Simulation summary

| Compound | Space group | System | Functional | Remark | Result | experiment |
|---|---|---|---|---|---|---|
| orthorhombic In2Al2AsSb3 | Fmm2 | - | r2SCAN | - | direction-averaged hole mass mh (harmonic mean) 0.132 m0 | - |
| Y3Si5N9O | Pbcm | - | HSE06 | - | calculated bandgap energy 3.84 eV | band gap = 4.0 eV (powder) |
| tetragonal NpIr2Si2 | P4/nmm | - | PBEsol | not the ground state | magnetic moment per atom 0.69 μB/atom | - |
| MgZnO2 | R-3m | - | PBEsol+D3(BJ) | - | calculated bandgap energy 2.57 eV | MgZnO2 (alloy, P63mc): band gap = 4.5 eV (film) |
| tetragonal LaScAl2O6 | P4/mmm | external pressure of 9 GPa | CHGNet 0.3.0 (machine-learned potential) | - | atomic volume 9.9 Å3/atom | - |
| rhombohedral Er2TeS | R-3m | - | HISS | - | magnetic moment per atom 1.51 μB/atom | - |
| Ti2FeIrCo2Al2 | P-4m2 | - | SevenNet-l3i5 (machine-learned potential) | - | bulk modulus 211 GPa | - |
| chalcopyrite MgGeAs2 | - | under biaxial strain of +1.2% in the (100) plane | r2SCAN | - | CBM effective mass 0.10 m0 | - |
| Pd3Mg | I4/mmm | - | TM | doubtful: it includes the strain energy of another functional's geometry | formation enthalpy -0.41 eV per atom | - |
| tetragonal BaHgSb2 | P4/nmm | - | PBEsol | - | formation enthalpy -0.57 eV per atom | - |
| monoclinic C7H8N4S | P21 | external pressure of 2 GPa | rVV10 | - | calculated Eg^dir 2.389 eV | - |
| trigonal NaFeAlH6 | P312 | - | TASK | - | calculated bandgap energy 1.96 eV | - |